{"compound": "BaMnCO3F2", "space_group": "#176", "system": "AFM, alternating (0001) planes", "method": "mTASK", "largest local spin magnetic moment μ_spin [μB]": 4.686}
{"compound": "Sn2CuO3", "space_group": "P21/m", "method": "HSE", "largest local spin magnetic moment μ_spin [μB]": 0.682}
{"compound": "alpha-Sr2VO4", "space_group": "#139", "system": "under biaxial strain of -1% in the (100) plane", "method": "HSE", "remark": "doubtful: the cells may be in different spin or electronic states, so their differences needn't come from the stated change", "largest local spin magnetic moment μ_spin [μB]": 0.945}
{"compound": "CrSnO2", "space_group": "#194", "system": "up-down-up-down spin configuration", "method": "MS0", "largest local spin magnetic moment μ_spin [μB]": 2.864, "E − E(FM start) [meV per Cr atom]": 1.384}
{"compound": "LaVO3", "space_group": "#74", "method": "HSE", "largest local spin magnetic moment μ_spin [μB]": 1.589, "measured": "LaVO3 (distorted perovskite): ordered moment 1.3 μB (for V, 4.2 K, neutron diffraction)"}
{"compound": "NaFeS2", "space_group": "#122", "method": "GGA-PBEsol", "largest local spin magnetic moment μ_spin [μB]": 2.845}
{"compound": "TiVPtS6", "space_group": "Cm", "system": "on the lattice of TiVPtSe6", "method": "vdW-DF-cx", "largest local spin magnetic moment μ_spin [μB]": 1.113}
{"compound": "Li2NiO2", "space_group": "P-3m1", "system": "spins up-up-down", "method": "PBEsol+SOC", "largest local spin magnetic moment μ_spin [μB]": 1.502, "largest magnitude of the atomic orbital moment μ_L [μB]": 0.137, "magnetic energy difference E − E(FM start) [meV per Ni atom]": 30.95}
{"compound": "K4NiP2", "space_group": "#166", "method": "GGA-PBEsol", "remark": "not the ground state", "largest local spin magnetic moment μ_spin [μB]": 0.843}
{"compound": "BaRuF6", "space_group": "#166", "method": "GGA-PBEsol", "largest local spin magnetic moment μ_spin [μB]": 1.512}
{"compound": "MnBi2FeO6", "space_group": "#148", "method": "LDA+U", "largest local spin magnetic moment μ_spin [μB]": 3.503}
{"compound": "NpSO5", "system": "nanosheet", "method": "PBEsol+U", "largest local spin magnetic moment μ_spin [μB]": 0.776}
{"compound": "MnGe2F6", "space_group": "#2", "method": "rev-vdW-DF2", "largest local spin magnetic moment μ_spin [μB]": 4.557}
{"compound": "LaCrCl2F4", "space_group": "#139", "system": "under biaxial strain of +1% in the (001) plane", "method": "LDA", "largest local spin magnetic moment μ_spin [μB]": 2.960}
{"compound": "La3MnAlS7", "space_group": "#173", "system": "spin-polarized, FM", "method": "HSE12", "largest local spin magnetic moment μ_spin [μB]": 4.480}
{"compound": "TlNiAlF6", "space_group": "#149", "system": "under biaxial strain of +2.4% in the (0001) plane", "method": "GGA-PBEsol", "largest local spin magnetic moment μ_spin [μB]": 1.652, "elastic strain energy [meV/atom]": 5.656, "avg. in-plane stress (+ = tension) [GPa]": 2.530}
{"compound": "GdAgOTe", "space_group": "P4/nmm", "method": "DD-r2SCANH", "largest local spin magnetic moment μ_spin [μB]": 6.943}
{"compound": "Mg2MoInO6", "space_group": "#146", "system": "under biaxial strain of +1% in the (0001) plane", "method": "SCAN", "largest local spin magnetic moment μ_spin [μB]": 0.858}
{"compound": "AgCrTe2", "space_group": "Cm", "method": "r²SCAN", "remark": "not the ground state", "largest local spin magnetic moment μ_spin [μB]": 3.249}
{"compound": "Sr3Fe3Si2SbO14", "space_group": "#150", "system": "magnetic ordering: UUD", "method": "r2SCANh", "largest local spin magnetic moment μ_spin [μB]": 3.814, "total energy with respect to the ferromagnetically initialised state [meV per Fe atom]": -15.10, "measured": "Sr3Fe3Si2SbO14 (P321): ordered moment 4.31 μB (for Fe, 1.8 K, neutron powder diffraction)"}
{"compound": "Fe3PtSi4", "space_group": "#146", "method": "HSE", "largest local spin magnetic moment μ_spin [μB]": 0.981}
{"compound": "ScAgCu2F8", "space_group": "#82", "method": "LDA+U", "remark": "doubtful", "largest local spin magnetic moment μ_spin [μB]": 0.821}
{"compound": "CoAu2AgIn2", "space_group": "R3m", "method": "r²SCAN", "largest local spin magnetic moment μ_spin [μB]": 2.221}
{"compound": "Fe-langasite Sr3Fe3Si2NbO14", "system": "spin-parallel state", "method": "PBEsol+U", "remark": "doubtful: differences from other cells or methods may come from unequal k-meshes, smearings or other settings", "largest local spin magnetic moment μ_spin [μB]": 3.739, "measured": "Sr3Fe3Si2NbO14 (P321): ordered moment 3.87 μB (for Fe, 1.8 K, neutron powder diffraction)"}
{"compound": "FrMnSb", "space_group": "P4/nmm", "method": "LDA", "largest local spin magnetic moment μ_spin [μB]": 3.653}
{"compound": "MgAg2MnO4", "space_group": "P2/m", "system": "-2.25% biaxial strain in the (001) plane", "method": "PBEsol+SOC", "largest local spin magnetic moment μ_spin [μB]": 2.702, "largest magnitude of the atomic orbital moment μ_L [μB]": 0.018}
{"compound": "Mn6ZnSnN2", "space_group": "P4/mmm", "system": "+3% uniaxial strain along [100]", "method": "HSE", "largest local spin magnetic moment μ_spin [μB]": 3.929}
{"compound": "FeIr2", "space_group": "#164", "system": "magnetic ordering: UUD", "method": "PBEsol+SOC", "largest local spin magnetic moment μ_spin [μB]": 2.364, "largest magnitude of the atomic orbital moment μ_L [μB]": 0.077}
{"compound": "YUO4", "space_group": "#123", "system": "under biaxial strain of +1.6% in the (001) plane", "method": "GGA-PBEsol", "largest local spin magnetic moment μ_spin [μB]": 1.079, "elastic strain energy [meV/atom]": 9.053, "avg. in-plane stress (+ = tension) [GPa]": 7.440}
{"compound": "VPt3Se5Te3", "space_group": "P3m1", "method": "HSE", "largest local spin magnetic moment μ_spin [μB]": 1.991}
{"compound": "NiBiF5", "space_group": "C2/c", "system": "spins parallel", "method": "LDA+U", "largest local spin magnetic moment μ_spin [μB]": 1.711}
{"compound": "NpBr3", "space_group": "#176", "method": "PBEsol+U+SOC", "largest local spin magnetic moment μ_spin [μB]": 3.691, "largest magnitude of the atomic orbital moment μ_L [μB]": 2.682}